FeCo5Pd2 [P3m1]; EAM (force field); mean atomic volume 12 Å³/atom
monoclinic LaSn4Y3 [Cm]; MACE-MPA-0 (machine-learned potential); mean atomic volume 29 Å³/atom
BeCd2Hg2S5 [P1]; SevenNet-0 (machine-learned potential); mean atomic volume 24 Å³/atom
BaMg5Ni2 [C2/m]; r2SCAN meta-GGA; mean atomic volume 22 Å³/atom
Hf3Co [Pm-3n]; DFT (PBEsol); mean atomic volume 18 Å³/atom
trigonal dizirconium carbide [P-3m1]; HSE12s; mean atomic volume 17 Å³/atom
monoclinic Cu3Ni7 [C2/m]; PET-OMat-S (machine-learned potential); mean atomic volume 11 Å³/atom
orthorhombic Rh3RuZr4 [Amm2]; r2SCAN meta-GGA; mean atomic volume 18 Å³/atom
Sc2Ti2SiGe [Imma]; DFT (PBEsol); mean atomic volume 18 Å³/atom
hexagonal AsOsZr [P-62m]; PET-OMAD-S (machine-learned potential); mean atomic volume 16 Å³/atom
rhombohedral Ag6Pd7 [R-3m]; EAM (force field); mean atomic volume 16 Å³/atom
Sr3VPO8 [R3m]; DFT (PBEsol); mean atomic volume 13 Å³/atom
Tb2Fe2CSi2 [C2/m]; MACE-MPA-0 (machine-learned potential); mean atomic volume 15 Å³/atom
monoclinic Cu8Pt2Ti [Cm]; DFT (PBEsol); mean atomic volume 12 Å³/atom
tetragonal GaInLaY [P4mm]; DFT (PBEsol); mean atomic volume 26 Å³/atom
triclinic Ga3InMg4Zn8 [P-1]; HISS; mean atomic volume 18 Å³/atom
monoclinic CdHgTe4Zn2 [Cm]; HSE06 hybrid DFT; mean atomic volume 32 Å³/atom
monoclinic BLaS3 [P21/m]; r2SCAN meta-GGA; mean atomic volume 22 Å³/atom
orthorhombic Ag3Pd5 [Fmmm]; MACE-MPA-0 (machine-learned potential); mean atomic volume 16 Å³/atom
Fr2Sb2As [Fmmm]; DFT (PBEsol); mean atomic volume 46 Å³/atom
HfZrPtAu [P4mm]; DFT (PBEsol); mean atomic volume 19 Å³/atom
tetragonal Cr2La3N6 [I4/mmm]; DFT (PBEsol); mean atomic volume 13 Å³/atom
orthorhombic cadmium telluride [Pnma]; Stillinger-Weber (force field); mean atomic volume 41 Å³/atom; vs experiment: CdTe (F-43m): volume 34.01 Å³/atom (diffraction)
tetragonal BaPdSr3 [I4mm]; PET-OMAD-S (machine-learned potential); mean atomic volume 45 Å³/atom